1. VFeO₃ (C2/m, #12): r2SCAN+rVV10 volume per atom 10.1 Å^3/atom
2. CeV2B6 (Immm), no spin: DFT-PBE volume per atom 9.7 Å^3/atom
3. P4O6 (Fd-3m): r2SCAN+D4 net magnetization 0.00 μB/atom
4. Nb4MnB5 (Cmcm): DFT (r2SCAN) (remark: the magnetic order is undecided) largest site-resolved magnetic moment 2.47 μB, saturation magnetisation μ_0M_s 0.25 T, absolute value of the spin polarization at EF 2 %, energy of the lowest non-ferromagnetic order relative to the ferromagnetic state 0.0 meV per magnetic atom
5. AlEu₂SiO₆ (I4/mmm, #139): DFT (r2SCAN) density 7.47 g/cm^3, signed distance to the hull of all other phases (positive above) 25 meV atom⁻¹, cohesion energy 6.24 eV atom⁻¹, DOS at EF 0.87 per eV per atom
6. V3O4 (I41/amd): r2SCAN+U density 4.77 g/cm^3, signed distance to the hull of all other phases (positive above) -9 meV atom⁻¹
7. Ti₃FeO₈ (Cmmm, #65): r2SCAN+U net magnetization 0.00 μB/atom
8. Mn₃NaO₆ (P1, #1): DFT (r2SCAN) (remark: the magnetic order is undecided) energy of the lowest non-ferromagnetic order relative to the ferromagnetic state -33 meV per magnetic atom
9. tetragonal BaO2 (I4/mmm): DFT-PBE volume per atom 17.0 Å^3/atom; vs experiment: volume = 16.33 Å³/atom (diffraction)
10. low-temperature GaLiSi₂O₆ clinopyroxene: DD-r2SCANH with spin-orbit coupling DD-r²SCANH direct–fundamental gap difference Eg,dir − Eg 0.00 eV
11. calcium magnesium tungstate (I4/m, #87): DFT (r2SCAN) enthalpy of formation -2.98 eV atom⁻¹
12. CrCu₂F₉ (P3̄c1, #165): r2SCAN+U volume per atom 11.0 Å^3/atom
13. barium digermanide (P6₃mc, #186): DFT (r2SCAN) volume per atom 30.7 Å^3/atom; vs experiment: BaGe2 (I41/amd): volume = 27.93 Å³/atom (diffraction)
14. LiSi₂N₃ (Cmc2₁, #36): DFT (r2SCAN) volume per atom 9.7 Å^3/atom
15. Ca₂BN₅ (R3̄m, #166): PBEsol, on the structure from r2SCAN ε∞ (PBEsol) 3.44
16. Mg₂CrP₂O₈ (P2₁/c, #14): r2SCAN+U (remark: the magnetic order is undecided) largest site-resolved magnetic moment 3.14 μB, saturation magnetisation μ_0M_s 0.27 T, energy of the lowest non-ferromagnetic order relative to the ferromagnetic state 0.0 meV per magnetic atom
17. SnAuLu (F4̄3m, #216): hybrid DFT (HSE06) calculated smallest direct gap 1.31 eV
18. Sn₂SrP₂ (R3̄m, #166): r2SCAN+rVV10 enthalpy of formation -0.62 eV atom⁻¹
19. Be₁₁C₄N₂ (P3m1, #156): r2SCAN+rVV10 net magnetization 0.00 μB/atom
20. cobalt(III) oxyfluoride (Pca2₁, #29): r2SCAN+rVV10 calculated smallest direct gap 0.88 eV
21. LiCaAlO₆H₆ (P1, #1): r2SCAN+rVV10 calculated band gap 5.52 eV
22. ThLiNaN₂ (P3̄m1, #164): DFT (r2SCAN) volume per atom 14.4 Å^3/atom
23. MgNiF6 (R-3), compare: mixture: LDA against the same mixture E(compound) − E(competing-phase mixture) in DFT-LDA -106 meV atom⁻¹
24. LiLaAu2O5 (P1): DFT (r2SCAN) density 8.39 g/cm^3, signed distance to the hull of all other phases (positive above) 80 meV atom⁻¹, cohesion energy 4.48 eV atom⁻¹